Simulation summary

Formula; Space group; Case; Functional; Result; expt.
Mn2NiAu; P4/mmm, #123; -; vdW-DF2; "density of electronic states g(E) within roughly 0.2 eV on either side of the Fermi level 0.692 states/eV per atom; mean Fermi velocity ⟨v_F⟩ 4.156 10⁵ m/s; degree of spin polarisation around E_F -54.32 %; maximum spin magnetic moment on a single atom 3.703 μ_B"; -
In2GaTe2Se; Immm, #71; uniaxial [010] strain of -1.5%; DFT (PBEsol); "density of electronic states g(E) within roughly 0.2 eV on either side of the Fermi level 0.378 states/eV per atom; total energy per atom referenced to zero strain 1.851 meV atom⁻¹; σ (uniaxial, tension positive) -1.456 GPa"; -
cubic perovskite lanthanum ferrite; -; at a pressure of 2 GPa; revPBE; "density of electronic states g(E) within roughly 0.2 eV on either side of the Fermi level 0.452 states/eV per atom; degree of spin polarisation around E_F -52.62 %; maximum spin magnetic moment on a single atom 2.595 μ_B"; LaFeO3 (orthorhombic perovskite, Pnma) at ambient pressure: ordered moment = 4.6 μB (for Fe)
ScBP2; P-3m1, #164; uniaxial [0001] strain of -1.5%; r2SCAN meta-GGA; density of electronic states g(E) within roughly 0.2 eV on either side of the Fermi level 0.422 states/eV per atom; -
L12-ordered Fe3Pd; -; -; revPBE; "density of electronic states g(E) within roughly 0.2 eV on either side of the Fermi level 1.177 states/eV per atom; mean Fermi velocity ⟨v_F⟩ 2.961 10⁵ m/s; degree of spin polarisation around E_F -74.50 %; maximum spin magnetic moment on a single atom 2.775 μ_B"; -
Hg2SSe; R-3m, #166; keeping the Pb2SSe lattice; WC; "density of electronic states g(E) within roughly 0.2 eV on either side of the Fermi level 0.598 states/eV per atom; mean Fermi velocity ⟨v_F⟩ 4.013 10⁵ m/s"; -
AuAlN2; R3m; -; LDA (VWN); "density of electronic states g(E) within roughly 0.2 eV on either side of the Fermi level 0.606 states/eV per atom; mean Fermi velocity ⟨v_F⟩ 2.823 10⁵ m/s"; -
NaPdSi2; Cmcm, #63; -; r2SCAN meta-GGA; density of electronic states g(E) within roughly 0.2 eV on either side of the Fermi level 0.438 states/eV per atom; -